Crystal	Space group	Case	Method	Remark	Result	measured
Ba2Ag4CuGe3	P-4m2	+1.5% biaxial strain in the (001) plane	r2SCAN meta-GGA	-	volume 23.0 Å³ per atom	-
iron nickel gallium germanide Fe<sub>2</sub>Ni<sub>12</sub>GaGe	I4/mmm, tetragonal	-	PET-OMat-S (machine-learned potential)	-	shear modulus (Hill average) 86.48 GPa; Young's modulus (Hill average) 224.2 GPa; elastic constant C11 316.2 GPa; elastic constant C12 85.63 GPa; elastic constant C13 148.8 GPa; elastic constant C33 251.1 GPa	-
potassium yttrium nickel chloride KYNiCl<sub>6</sub>	P312, trigonal	-	DFT (PBEsol)	-	lowest optical phonon at the zone centre (negative if imaginary) 45.50 cm⁻¹	-
Cd5CrNi2O8	P4/mmm	on the lattice of Mg5CrNi2O8	r2SCAN meta-GGA	-	net magnetic moment 0.45 μB per atom	-
SrSiF<sub>6</sub>	R-3, rhombohedral	cell parameters taken from SrGeF<sub>6</sub>	r2SCAN meta-GGA	doubtful: it relaxed to a cell whose proportions differ from the given one's by over 8%	calculated band gap 8.20 eV	-
Hf-Zr-Ni compound HfZrNi<sub>4</sub>	F-43m, cubic	-	r2SCAN meta-GGA	-	volume 13.6 Å³ per atom	-
hafnium zirconium carbide Hf<sub>5</sub>ZrC<sub>2</sub>	C2, monoclinic	-	BEEF-vdW	doubtful: it includes the strain energy of another functional's geometry	formation energy -0.44 eV per atom	-
lead tin sulfide PbSnS<sub>3</sub>	Cmcm, orthorhombic	-	DFT (PBEsol)	-	formation energy -0.48 eV per atom	-
CoCuInSb	P2/m	-	r2SCAN meta-GGA	-	mean distance from the Cu site to its 8 nearest neighbours 2.617 Å	-
SnHg<sub>2</sub>S<sub>2</sub>Te	I4/mmm, tetragonal	-	RPA@r2SCAN	-	formation energy -0.11 eV per atom	-
lithium tin fluoride Li<sub>2</sub>SnF<sub>6</sub>	P321, trigonal	biaxially strained by +1% in the (10-10) plane	HSE06 hybrid DFT	-	calculated band gap 7.98 eV	-
RhCo5	P-62m	-	MACE-MPA-0 (machine-learned potential)	-	volume 11.6 Å³ per atom	-
CH<sub>4</sub>N<sub>2</sub>Se	P4/nmm, tetragonal	under 2 GPa	PBEsol+D3(BJ)	-	calculated band gap 3.69 eV	-
double perovskite NbCoSr<sub>2</sub>O<sub>6</sub>	Fm-3m, cubic	-	LAK	doubtful: it includes the strain energy of another functional's geometry	formation energy -2.85 eV per atom	-
CsSrSb	P63/mmc	-	DFT (PBEsol)	-	lowest optical phonon at the zone centre (negative if imaginary) 49.47 cm⁻¹	-
δ-VPO<sub>5</sub>	-	uniaxially strained by +2% along [001]	GW (G0W0@r2SCAN)	-	calculated smallest direct gap 3.867 eV	-
manganese palladium platinum oxide MnPdPtO<sub>6</sub>	P-31c, trigonal	spin-polarized, FM	PBEsol+SOC	-	net magnetic moment 0.33 μB per atom	-
In<sub>2</sub>GeS<sub>4</sub>	I-4m2, tetragonal	under 2 GPa	DFT (PBEsol)	-	volume 20.3 Å³ per atom	-
strontium nickel palladium silicide SrNiPdSi	P6<sub>3</sub>mc, hexagonal	-	PET-OMat-S (machine-learned potential)	-	elastic Debye temperature 252.7 K	-
vanadium platinum sulfide VPtS<sub>4</sub>	P2/m, monoclinic	-	r2SCAN+rVV10	-	volume 18.4 Å³ per atom	-
Pt-In compound Pt<sub>2</sub>In	P6<sub>3</sub>/mmc, hexagonal	under 10 GPa	r2SCAN+SOC	-	volume 16.1 Å³ per atom	-
NbHf<sub>2</sub>Se<sub>2</sub>Te<sub>4</sub>	P3m1, trigonal	biaxially strained by +1.5% in the (0001) plane	r2SCAN+D3(BJ)	-	lattice constant a 3.843 Å; lattice constant c 19.68 Å; density 7.378 g/cm³; mean distance to the nearest neighbour 2.788 Å; shortest distance from Hf to its first shell of neighbours 2.685 Å; longest distance from Hf to its first shell of neighbours 2.854 Å	-
magnesium aluminum oxide MgAl<sub>2</sub>O<sub>4</sub>	Cmcm, orthorhombic	-	r2SCAN meta-GGA	-	volume 8.5 Å³ per atom	MgAl2O4 (Fd-3m): volume = 9.87 Å³/atom (diffraction)
TiSiP	P4/nmm	-	DFT (PBEsol)	-	density of states within about 0.2 eV of the Fermi level 0.353 states/eV per atom	-
Ta-Nb compound TaNb<sub>7</sub>	I4/mmm, tetragonal	-	rev-vdW-DF2	-	calculated band gap 0.00 eV	-
LaSi4C4	P-6m2	-	SCAN	-	density of states within about 0.2 eV of the Fermi level 0.337 states/eV per atom	-
CoCu<sub>4</sub>Si<sub>2</sub>S<sub>7</sub>	C2, monoclinic	-	TASK	not the ground state	net magnetic moment 0.21 μB per atom	-
LiBGeS<sub>4</sub>	I-4, tetragonal	-	DFT (PBEsol)	-	lowest optical phonon at the zone centre (negative if imaginary) 113.6 cm⁻¹; mean electronic relative permittivity 5.877; long-wavelength refractive index (mean over directions) 2.424; birefringence (extraordinary less ordinary index) 0.050	-
Lu-Co-Ni compound LuCo<sub>2</sub>Ni	P4/mmm, tetragonal	-	PET-OMat-S (machine-learned potential)	-	shear modulus (Hill average) 47.21 GPa; Young's modulus (Hill average) 125.8 GPa; elastic constant C11 169.4 GPa; elastic constant C12 125.7 GPa; elastic constant C13 99.26 GPa; elastic constant C33 151.4 GPa	-
bismuth vanadium fluoride BiVF<sub>6</sub>	R-3, rhombohedral	-	SevenNet-l3i5 (machine-learned potential)	without LO-TO splitting	highest zone-center phonon frequency 554 cm⁻¹	-
TiMnRh2	P4/mmm	-	MVS	not the ground state	net magnetic moment 1.17 μB per atom	-
In2W3O12	Pbcn	-	DFT-LDA	-	calculated band gap 4.43 eV	-